{"compound": "BaIrAs2", "space_group": "R-3m, No. 166", "method": "r2SCAN meta-GGA", "average volume per atom [Å³/atom]": 22.7}
{"compound": "Sc2BrCl5", "space_group": "P1, No. 1", "method": "r²SCAN+D3(BJ)", "heat of formation [eV atom⁻¹]": -2.45}
{"compound": "Sr2PbGe3Sb3As", "space_group": "Cm, No. 8", "method": "r2SCAN meta-GGA", "remark": "doubtful: the gap is so narrow that the bands may be inverted", "harmonic average of the effective mass of holes over crystal directions [m0]": 0.216}
{"compound": "BaCd2Sb", "space_group": "P4mm, No. 99", "system": "at the lattice parameters of BaIn2Sb", "method": "DFT (PBEsol)", "D(E) averaged from about 0.2 eV below to about 0.2 eV above EF [states/eV per atom]": 0.529, "average Fermi velocity [10⁵ m/s]": 4.273, "ħω_p (directional average) [eV]": 3.211, "ħω_p,ab [eV]": 3.305, "c-axis Drude plasma frequency [eV]": 3.012, "direction-averaged ρλ [10⁻¹⁶ Ω m²]": 26.10}
{"compound": "ScGa2AlN4", "space_group": "I-4", "method": "r2SCAN meta-GGA", "average volume per atom [Å³/atom]": 11.9}
{"compound": "CuIr3", "space_group": "Cmmm, No. 65", "method": "DFT (PBEsol)", "average volume per atom [Å³/atom]": 13.6}
{"compound": "SnGeSi4", "space_group": "P3m1, No. 156", "system": "uniaxial strain ε = +1.6% along [0001]", "method": "HSE06 hybrid DFT", "remark": "doubtful", "theoretical E_gap [eV]": 0.23}
{"compound": "SrLaPd2As2", "space_group": "P-3m1", "method": "DFT (PBEsol)", "D(E) averaged from about 0.2 eV below to about 0.2 eV above EF [states/eV per atom]": 0.268, "arithmetic mean of the Voigt and Reuss shear moduli [GPa]": 34.64, "polycrystalline Young's modulus (Hill) [GPa]": 91.38, "elastic stiffness c11 [GPa]": 163.2, "elastic stiffness c12 [GPa]": 102.5, "elastic stiffness c13 [GPa]": 41.03}
{"compound": "BaCaBi2O4I2", "space_group": "Amm2, No. 38", "system": "ε_biax = +3% in the (001) plane", "method": "r2SCAN meta-GGA", "lowest q = 0 optical phonon frequency ν_opt (minus sign if imaginary) [1/cm]": 40.56, "mean high-frequency relative permittivity": 4.538, "static refractive index n(0) averaged over directions": 2.130}
{"compound": "Mg2SeTe", "space_group": "R-3m, No. 166", "method": "DFT-LDA", "theoretical E_gap [eV]": 0.35}
{"compound": "TaTi2N3", "space_group": "R32", "method": "r2SCAN meta-GGA", "heat of formation [eV atom⁻¹]": -1.48}
{"compound": "MgHgO2", "space_group": "R-3m, No. 166", "system": "P = 12 GPa", "method": "HSE06 hybrid DFT", "remark": "doubtful: two programs disagree under PBEsol", "d_min(Hg–first shell) [angstrom]": 1.957, "largest Hg–ligand distance in the first coordination shell [angstrom]": 1.957}
{"compound": "PtS", "space_group": "P42/m", "system": "-4.5% uniaxial strain along [110], other dimensions held", "method": "PET-MAD-S 1.6 (machine-learned potential)", "strain energy [meV per atom]": 26.51, "axial stress under uniaxial loading (tensile positive) [GPa]": -11.38}
{"compound": "AgZnBi", "space_group": "C2/m, No. 12", "method": "MACE-MPA-0 (machine-learned potential)", "average volume per atom [Å³/atom]": 23.3}
{"compound": "NbWTiC3", "space_group": "Cm, No. 8", "method": "HSEsol", "theoretical E_gap [eV]": 0.00}
{"compound": "Al5N4P", "space_group": "I-4m2, No. 119", "method": "r²SCAN-L", "theoretical E_gap [eV]": 0.00}
{"compound": "A15 Ti3Pt", "system": "P = 4.5 GPa", "method": "rVV10", "theoretical E_gap [eV]": 0.00, "expt.": "Ti3Pt (Pm-3n) at ambient pressure: band gap 0 eV (a metal, no gap)"}
{"compound": "LaYO3 (lanthanum yttrium oxide)", "space_group": "P2_1/m, No. 11", "system": "at the lattice parameters of LaScO3", "method": "HSE06 hybrid DFT", "theoretical minimum direct band gap [eV]": 4.812}
{"compound": "PbBi2S4", "space_group": "R-3m, No. 166", "method": "r²SCAN+rVV10+SOC", "harmonic average of the effective mass of holes over crystal directions [m0]": 0.378}
{"compound": "CrIn4", "space_group": "Im-3m, No. 229", "method": "DFT-LDA", "D(E) averaged from about 0.2 eV below to about 0.2 eV above EF [states/eV per atom]": 0.189}
{"compound": "Mg3Hf4Zr2", "space_group": "P-1, No. 2", "method": "r2SCAN meta-GGA", "longitudinal sound speed in the polycrystalline material [km/s]": 4.335, "shear sound speed (polycrystalline) [km/s]": 2.569, "elastic Debye temperature θD [K]": 298.4}
{"compound": "Ag2ZnSiSTe3", "space_group": "Cm, No. 8", "method": "HSE06 hybrid DFT", "heat of formation [eV atom⁻¹]": -0.32}
{"compound": "TaNbPt", "space_group": "Fmmm, No. 69", "method": "r2SCAN meta-GGA", "average volume per atom [Å³/atom]": 17.6}
{"compound": "Hf2TiTe6", "space_group": "P-3m1, No. 164", "system": "ε_biax = -1% in the (0001) plane", "method": "HSE06+D3(BJ)", "D(E) averaged from about 0.2 eV below to about 0.2 eV above EF [states/eV per atom]": 0.257, "strain energy [meV per atom]": 1.989, "mean in-plane normal stress in the tension-positive convention [GPa]": -1.038}